Calculated properties

compound	symmetry	case	experiment	theory	remark	maximum zone-center phonon frequency (no LO-TO splitting) [cm^-1]
AgCuSn2	P-3m1	-	-	DFT-PBE	without LO-TO splitting	182
AgF2I2Y	R3m	-	-	PBE+D3(BJ)	without LO-TO splitting	569
B2 AgMg	Pm-3m	uniaxial strain ε = -1.5% along [110]	-	PBE+SOC	without LO-TO splitting	214
NiPRe	Pnma	-	-	PET-OMat-S (machine-learned potential)	without LO-TO splitting	432
Fe2Pt3Ni3	P-4m2	-	-	PET-OMat-S (machine-learned potential)	without LO-TO splitting	246
Ge7Si	Pmm2	+3% biaxial strain in the (100) plane	-	DFT-PBEsol	without LO-TO splitting	365
α-cesium lead iodide	Pm-3m	at 2 gigapascals	-	DFT (LDA)	without LO-TO splitting	131
PbCd2F6	I4/mmm	-	-	PET-MAD-S 1.6 (machine-learned potential)	without LO-TO splitting	382
HgMgNdRb	F-43m	-	-	PET-OMat-S (machine-learned potential)	not the ground state; without LO-TO splitting	150
HfMoN2	P-3m1	-	-	PET-OMat-S (machine-learned potential)	without LO-TO splitting	508
anatase TiO2	I41/amd	-	highest zone-centre phonon 639 cm⁻¹ (anatase, powder, Raman)	DFT-PBE	without LO-TO splitting	602
CuAu-ordered Ga2SbAs	P-4m2	+0.8% biaxial strain in the (110) plane	-	DFT (LDA)	without LO-TO splitting	247
Cd3SeTe2	Imm2	-	-	DFT-PBEsol	without LO-TO splitting	181
LiRh	P-6m2	-1% biaxial strain parallel to (0001)	-	SevenNet-l3i5 (machine-learned potential)	without LO-TO splitting	350
N2NbTa	P3m1	-	-	MACE-MPA-0 (machine-learned potential)	without LO-TO splitting	481
beta-lead dioxide	-	-	highest zone-centre phonon 653 cm⁻¹ (Raman)	WC	without LO-TO splitting	589